Computed values

| compound | symmetry | case | observed | theory | remark | volume [Å³ per atom] |
|---|---|---|---|---|---|---|
| Pb3STe2 | P-3m1, #164 | - | - | DFT (r2SCAN) | - | 31.9 |
| NbNiSi | I4/mmm, #139 | - | - | MACE-MPA-0 (machine-learned potential) | - | 13.6 |
| BaZnGa2Ge | I-4m2, #119 | - | - | SevenNet-0 (machine-learned potential) | - | 23.2 |
| HfSeTe | P63mc, #186 | - | - | optB88-vdW | - | 29.1 |
| Mn2CoIn | F-43m, #216 | -0.5% isotropic strain within the (111) plane | - | DFT (r2SCAN) | not the ground state | 14.6 |
| Ta2Se | P4/nmm, #129 | - | volume = 18.67 Å³/atom (diffraction) | HSE06+D3(BJ) | - | 17.3 |
| TiAl3 | P4/mmm, #123 | - | - | BEEF-vdW | - | 16.3 |
| ordered Ge0.75Sn0.25O2 | C2/m, #12 | - | - | DFT (PBEsol) | - | 10.1 |
| Mn3FeNi2Ge2 | Fmmm | - | - | DFT (r2SCAN) | - | 12.3 |
| TiPdGe | P-6m2, #187 | - | TiPdGe (P-62m): volume = 15.52 Å³/atom (293 K, diffraction) | SevenNet-l3i5 (machine-learned potential) | - | 15.9 |
| Al2S3 | C2/m, #12 | - | - | PET-MAD-S 1.6+D3(BJ) (machine-learned potential) | - | 18.6 |
| Pd5Ge7 | I4mm, #107 | - | - | HSE03 | - | 17.3 |
| BaAs3 | P21/c | - | - | hybrid DFT (HSE06) | - | 29.1 |
| B2 RhAl | - | -3% isotropic strain within the (110) plane | - | DFT (r2SCAN) | - | 12.7 |
| CoPt3O6 | Cmmm, #65 | at a pressure of 4 GPa | - | LDA+U | not the ground state | 10.6 |
| ordered KSbS0.5Se1.5 | P1, #1 | - | - | DFT (LDA) | - | 29.5 |
| face-centered cubic Pt | - | +2% uniaxial strain parallel to [001] | unstrained Pt (Fm-3m): volume = 15.08 Å³/atom (diffraction) | PET-OMat-S (machine-learned potential) | - | 15.7 |
| CdGa4As4Te | R3m, #160 | - | - | r2SCAN+D3(BJ)-ATM | - | 24.5 |
| TaIr2Cu | I4/mmm, #139 | -1.6% isotropic strain within the (001) plane | - | DFT (PBEsol) | - | 14.1 |
| BaZnO2 | Cmcm, #63 | +3% isotropic strain within the (010) plane | unstrained BaZnO2 (P3121): volume = 16.84 Å³/atom (diffraction) | DFT (r2SCAN) | - | 16.1 |
| Ga6AlAsSb6 | Imm2, #44 | - | - | SG4 | - | 27.5 |
| Cu2CaGeTe4 | I-42m, #121 | -1.6% isotropic strain within the (100) plane | - | hybrid DFT (HSE06) | - | 30.3 |
| Sr2IrCd | Cm, #8 | - | - | HISS | - | 36.3 |
| AuIn | P63/mmc, #194 | - | - | DFT (PBEsol) | - | 21.9 |